First-principles data

cubic Sc3Ga5O12 (Ia-3d) by r²SCAN → volume 10.7 Å³/atom
vacancy-ordered double perovskite Rb2ZrCl6 (Fm-3m) by r2SCAN+rVV10 → volume 28.3 Å³/atom; vs measured: volume = 29.29 Å³/atom (diffraction)
hexagonal Ta3BeB5 (P-62m) by r²SCAN → volume 9.3 Å³/atom
monoclinic Nb12O29 by r²SCAN → volume 14.1 Å³/atom; vs measured: volume = 13.96 Å³/atom (diffraction)
BaSiO3 (R-3m) by r²SCAN → volume 11.8 Å³/atom
rhombohedral Ba4N2Cl (R-3m) by r2SCAN+rVV10 → volume 30.5 Å³/atom
La5Al3Ti3O18 (P-1) by r²SCAN → volume 11.7 Å³/atom
monoclinic VNi3 (P21/m) by r²SCAN → volume 10.9 Å³/atom; vs measured: VNi3 (I4/mmm): volume = 11.31 Å³/atom (diffraction)
monoclinic rhenium trichloride (P21/m) by r2SCAN+rVV10 → volume 25.2 Å³/atom; vs measured: ReCl3 (R-3m): volume = 26.13 Å³/atom (diffraction)
C40 tantalum disilicide by r2SCAN+rVV10 → volume 14.3 Å³/atom; vs measured: volume = 14.47 Å³/atom (diffraction)
rhombohedral La2YPt2 (R-3) by r²SCAN → volume 26.8 Å³/atom
bismuth iron garnet (Bi3Fe5O12) by r²SCAN → volume 12.5 Å³/atom
monoclinic Li4CuGa2SbS8 (Pc) by r2SCAN+rVV10 → volume 20.0 Å³/atom
rhombohedral MnFe3Ge4 (R3) by r²SCAN → volume 13.4 Å³/atom
Sc3Zr8WN12 (C2/m) by r²SCAN → volume 11.7 Å³/atom
Cs2AgVSe4 (Fddd) by r2SCAN+rVV10 → volume 32.7 Å³/atom